Simulation summary

## Cu2MgSiS4 in Pmn21
r²SCAN+rVV10 results
volume: 18.4 Å³ per atom
observed: volume 18.83 Å³/atom (293 K, diffraction)

## As3Se4 in C2/m
r²SCAN+rVV10 results
plasma frequency along a: 3.95 eV
plasma frequency along b: 3.09 eV
plasma frequency along c: 1.68 eV
highest plasma frequency of any direction: 4.04 eV

## InRuO4 in P21/c
DFT-r2SCAN results
largest atomic moment: 1.43 μB
magnetisation: 0.00 T
lead of parallel spins over the best other order: -129 meV per magnetic atom

## IrTe2 in P-3m1
r²SCAN+D4 results
bulk modulus: 61 GPa
observed: bulk modulus 132 GPa

## CuAl3Sb2Se2 in P-4m2
Boltzmann equation in the hybrid HSE06 results
share of the lattice thermal conductivity that is tunnelling between modes at 300 K by the Boltzmann equation in HSE06: 1.24 %
ratio of the best direction's lattice thermal conductivity to the worst's at 300 K by the Boltzmann equation in HSE06: 1.60
lattice thermal conductivity in its worst direction at 300 K by the Boltzmann equation in HSE06: 5.39 W/(m K)
mean width of the phonons, as a share of their frequency, at 300 K by the Boltzmann equation in HSE06: 1.58 %
mean lattice thermal conductivity at 300 K by the Boltzmann equation in HSE06: 7.56 W/(m K)
mean lattice thermal conductivity in HSE06 at 300 K in grains of 20 nm: 1.93 W/(m K)

## CaCu5-type LaNi5 in P6/mmm, (11-20) slab
DFT-r2SCAN results
surface energy: 1.90 J/m²

## Mg4ZnSe5 in P21, temperature: 900, bands: hse06, carriers: electrons, doping: 19
AMSET without the carriers' screening of phonons (r²SCAN's bands fitted to HSE06's, with spin-orbit coupling) results
Seebeck coefficient with 10¹⁹ electrons per cm³ at 900 K by AMSET: -238 μV/K
peak power factor with electrons at 900 K by AMSET: 3.9 μW/(cm K²)
peak power factor with electrons at 900 K by AMSET along the best axis: 4.1 μW/(cm K²)
ratio of the best axis's peak power factor with electrons at 900 K by AMSET to the worst axis's at that doping: 1.1
peak figure of merit with electrons at 900 K for an assumed lattice: 0.28

## cubic antiperovskite Li3OBr
DFT-r2SCAN results
density: 3.14 g/cm³
energy above competing phases: 40 meV/atom
cohesive energy: 3.63 eV/atom